Calculated properties

| formula | symmetry | method | cell volume per atom [Å3/atom] | experiment |
|---|---|---|---|---|
| Sr2Cu5Zn4 | Fmmm, orthorhombic | DFT-r2SCAN | 17.9 | - |
| Cu2ScSb2O4Se2 | I4/mmm | r²SCAN+rVV10 | 15.0 | - |
| Zr3Cu4Si6 | I4/mmm, tetragonal | DFT-r2SCAN | 14.9 | volume = 15.17 Å³/atom (diffraction) |
| PdSe | P42/mbc, tetragonal | DFT-r2SCAN | 20.1 | volume = 19.50 Å³/atom (153 K, diffraction) |
| Li2SrNbF8 | I-4, tetragonal | DFT-r2SCAN | 12.0 | - |
| Ba2Mg6In | C2/m, monoclinic | DFT-r2SCAN | 30.4 | - |
| TlCuInF6 | Imma | DFT-r2SCAN | 17.1 | - |
| Bi3Mg2Nb3O14 | R-3m | DFT-r2SCAN | 12.8 | - |